DFT results

the BiNb<sub>3</sub>SbTe<sub>5</sub> (100) surface (Fmm2, No. 42) was studied in r2SCAN+rVV10 (remark: may be polar), where its surface energy σ equals 1.05 J/m². CaY2Se3 (P-3m1) was studied in r2SCAN, where its density ρ equals 5.12 g/cm^3, its decomposition energy (negative if stable) equals -3 meV atom⁻¹, its cohesive energy of the solid equals 5.11 eV per atom and its DOS(E<sub>F</sub>) equals 0.31 per eV per atom. NiTeSe (Pnma, No. 62) was studied in PBEsol, where its density ρ equals 7.61 g/cm^3, its decomposition energy (negative if stable) equals -6 meV atom⁻¹ and its DOS(E<sub>F</sub>) equals 0.55 per eV per atom. Experiment gives NiTeSe (kitkaite, P-3m1) a density of 7.19 g/cm³ (from lattice constants, X-ray). Within r2SCAN, Y<sub>3</sub>Zr<sub>9</sub>Pt<sub>9</sub>Au<sub>3</sub>Sb<sub>16</sub> (P1, No. 1) is found to have a theoretical Kane energy parameter of the lowest vertical band-to-band transition of 0.23 eV. Within phonons alone in r2SCAN, at 300 K, calcium tantalum nitride (CaTaN<sub>2</sub>) (R-3m, No. 166) is found to have an electron mean free path λ at 300 K (r2SCAN) of 2.0 nm. β-cristobalite SiO<sub>2</sub> (I-42d, No. 122) (temperature: 300) was studied in r2SCAN, where its r2SCAN-BTE phonon thermal conductivity at 300 K, maximised over all directions equals 11.94 W m-1 K-1, its Tr(κ<sub>L</sub>)/3 of the isotopically pure material at 300 K (BTE, r2SCAN functional) equals 11.55 W m-1 K-1, its four-phonon (4ph) share of scattering among the phonons responsible for heat transport at 300 K from the Peierls–Boltzmann equation in r2SCAN equals 30.9 %, its r2SCAN BTE mean free path Λ<sub>50</sub> at 50% thermal conductivity accumulation at 300 K equals 9.9 nm, its lattice thermal conductivity along the a axis at 300 K from the Boltzmann transport equation with r2SCAN equals 11.94 W m-1 K-1 and its lattice thermal conductivity along the b axis at 300 K (BTE, r2SCAN) equals 11.94 W m-1 K-1. Experimentally, SiO2 (P3121) has a thermal conductivity of 6.21 W/(m K) (single crystal, in the basal plane, 300 K, TPRC recommended value from compiled measurements). the ordered Zr<sub>0.25</sub>Ti<sub>0.75</sub> (11-21) surface (P6/mmm, No. 191) was studied in r2SCAN, where its surface energy σ equals 1.93 J/m². Within r2SCAN, MoON (I4<sub>1</sub>md, No. 109) is found to have a shear modulus μ of 77 GPa and a Young's modulus of 205 GPa. Within r2SCAN, CuHgZnInTe4 (I-4) is found to have a formation energy of -0.37 eV per atom. Within r2SCANh, triclinic AsNaP2S6 (P1) is found to have a formation energy of -0.45 eV per atom. Within r2SCAN+rVV10, mixed-valence perovskite CsAuCl<sub>3</sub> is found to have a shear modulus μ of 9 GPa and a Young's modulus of 24 GPa. Within HSE06, B<sub>2</sub>AsP (P-4m2, No. 115) is found to have a theoretical E<sub>g</sub> of 1.79 eV.